Calculated properties

When tetragonal Hg2CdSeTe2 in I-4m2, #119 is calculated with DFT (PBE), the crystallographic density D_x is 6.764 g cm⁻³, the mean distance to the closest neighbouring atom is 2.804 Å, the unit cell dimension a is 4.626 Å, the c-axis lattice parameter is 19.45 Å and the ⟨d⟩ from the Cd site to its 4 NNs is 2.859 Å. We ran DFT (PBEsol) on rhombohedral ordered HgS0.5Te0.5 in R3m, #160 and found that its D(E) averaged from about 0.2 eV below to about 0.2 eV above E_F is 0.080 states/eV per atom. When Sn3CdZnSe5 in Cm is calculated with DFT-LDA, the enthalpy of formation is -0.38 eV/atom. When B2 AlRh in Pm-3m, #221 is calculated with DFT (PBE), the average volume per atom is 13.5 Å³/atom. When monoclinic Nb3ZrN4 in C2/m, #12 is calculated with PET-MAD-S 1.6 (machine-learned potential), the enthalpy of formation is -1.36 eV/atom. We ran DFT (PBE) on orthorhombic ZrCoSi2 in Pmn2_1, #31 and found that its D(E) averaged from about 0.2 eV below to about 0.2 eV above E_F is 0.445 states/eV per atom. When rhombohedral Cu3TeS3Cl in R3m, #160 (-0.5% (11-20) biaxial strain) is calculated with DFT (PBE) (remark: without LO-TO splitting), the top zone-centre optical mode is 333 1/cm. Measurements on unstrained Cu3TeS3Cl (R3m) find a highest zone-centre phonon of 359 cm⁻¹ (powder, Raman). When tetragonal ordered Ba0.5Sr0.5ZrO3 in P4/mmm, #123 (+1.6% uniaxial strain parallel to [001]) is calculated with r2SCAN meta-GGA, the mean lateral strain ε_lat is -0.308 %. We ran DFT-LDA on an ultrathin sheet of SnSSe and found that its average electron effective mass is 0.34 mₑ. When cubic HfSiO4 in F-43m, #216 (-3.6% uniaxial strain parallel to [111]) is calculated with r2SCAN+SOC, the strain energy is 7.494 meV per atom and the axial stress under uniaxial loading (tensile positive) is -2.790 GPa. We ran r2SCAN meta-GGA on hexagonal PbC in P-6m2, #187 and found that its D(E) averaged from about 0.2 eV below to about 0.2 eV above E_F is 0.511 states/eV per atom and its Fermi-surface average of v_F is 7.934 10⁵ m/s. When hexagonal SeMoO6 in P6/mmm, #191 is calculated with DFT (PBEsol), the crystallographic density D_x is 4.109 g cm⁻³, the mean distance to the closest neighbouring atom is 1.846 Å, the unit cell dimension a is 7.175 Å, the c-axis lattice parameter is 7.367 Å and the ⟨d⟩ from the Se site to its 6 NNs is 1.867 Å.